WC run on InGaAl2N4 (P-42m) finished: calculated smallest direct gap = 1.862 eV
PET-OMAD-S (machine-learned potential) run on ordered Ga0.75Al0.25P0.25As0.75 (Pmm2), +1.5% biaxial strain parallel to (001) finished: strain energy = 3.108 meV/atom, average in-plane stress (tensile positive) = 1.470 GPa
r2SCAN run on NaIrS2 (P3m1) finished: average volume per atom = 19.5 Å^3/atom
PBEsol+D3(BJ) run on Ca2C3 (Pnnm) finished: reciprocal of the direction-averaged inverse hole effective mass = 1.421 mₑ
PET-OMAD-S (machine-learned potential) run on MgTaPd6 (P4/mmm) finished: minimum optical phonon frequency ω_min at the Γ point (imaginary modes negative) = 105.7 cm-1
GW (G0W0@r2SCAN) run on Y2VAsO8 (I-4m2) finished: calculated band-gap energy = 5.93 eV
r2SCAN run on La2InGa3Al4 (Amm2), +1.6% uniaxial strain along [001], other dimensions held (remark: without LO-TO splitting) finished: ω_max(Γ) = 278 cm-1
PBEsol run on ordered Mg0.6Zn0.4Se (I-4m2), uniaxially strained by +2% along [110] finished: strain energy = 0.994 meV/atom, uniaxial stress (+ tensile, − compressive) = 0.670 GPa
GFN1-xTB (tight binding) run on palladium (Pd), uniaxially strained by -1.6% along [111] finished: average volume per atom = 15.8 Å^3/atom; vs expt.: unstrained Pd (Fm-3m): volume = 14.71 Å³/atom (diffraction)
HSE06+D3(BJ) run on ZnSbSe2S (P-1) finished: CBM effective mass = 0.15 mₑ
r2SCAN+D3(BJ) run on K3RbBeSb2 (R3m) finished: CBM effective mass = 0.28 mₑ
WC run on CsRbSe (P4/nmm) finished: calculated band-gap energy = 1.73 eV
r2SCAN run on YSc5WO12 (P1), -2% biaxial strain parallel to (001) finished: minimum optical phonon frequency ω_min at the Γ point (imaginary modes negative) = 133.2 cm-1, average ε_∞ = 4.708, directionally averaged long-wavelength refractive index = 2.170
PBEsol run on cubic barium difluoride finished: average volume per atom = 19.2 Å^3/atom; vs expt.: volume = 19.86 Å³/atom (diffraction)
PBEsol run on Ca2Sb2O7 (P-1) finished: minimum optical phonon frequency ω_min at the Γ point (imaginary modes negative) = 61.62 cm-1, average ε_∞ = 3.654, directionally averaged long-wavelength refractive index = 1.911
HSE06 run on AgRuAu2 (I-4m2) finished: DOS near E_F (about ±0.2 eV) = 0.462 states/eV per atom, spin polarization P close to the Fermi level = -56.79 %, Voigt–Reuss–Hill shear modulus = 31.42 GPa, isotropic Young's modulus in the Voigt–Reuss–Hill (VRH) scheme = 87.69 GPa, C11 = 158.8 GPa, C12 = 138.0 GPa
r2SCAN+D3(BJ) run on MgSnF6 (R-3) finished: low-frequency dielectric constant = 4.9
SevenNet-l3i5 (machine-learned potential) run on MgNiIn (I4mm) finished: formation energy from the elements = -0.17 eV atom⁻¹
PET-MAD-S 1.6+D3(BJ) (machine-learned potential) run on InCu2PSe4 (I-42m) (remark: doubtful: the cell is unstable against strain in DFT) finished: C11 = 70.87 GPa, C12 = 53.38 GPa, C13 = 54.04 GPa, C33 = 71.21 GPa, C44 = -37.58 GPa
MACE-MPA-0+D3(BJ) (machine-learned potential) run on N2S3O (Cc), at a pressure of 4 GPa (remark: doubtful: it relaxed to a cell whose proportions differ from the given one's by over 8%; without LO-TO splitting) finished: ω_max(Γ) = 1004 cm-1
LDA run on ordered Zr0.5Ti0.5NiGe2 (P4mm), at a pressure of 20 GPa finished: average volume per atom = 13.0 Å^3/atom
SG4 run on LiCuS (F-43m) (remark: doubtful) finished: average ε_∞ = 7.564, directionally averaged long-wavelength refractive index = 2.750
r2SCAN run on ordered Ta0.5Nb0.5As0.5P0.5 (Pc), +1.5% biaxial strain parallel to (010) finished: strain energy = 9.632 meV/atom, average in-plane stress (tensile positive) = 5.976 GPa
PBEsol run on ordered Sc0.5Al0.25Ga0.25N (C2/m), (001) in-plane biaxial strain of +2.4%, no out-of-plane cell relaxation finished: calculated smallest direct gap = 1.511 eV